Simulation summary

[DFT-LDA] rhombohedral InTe [R3m], (0001) in-plane biaxial strain of -1.5%: average volume per atom = 33.7 Å³/atom [observed: unstrained InTe (Fm-3m): volume 29.22 Å³/atom (diffraction)]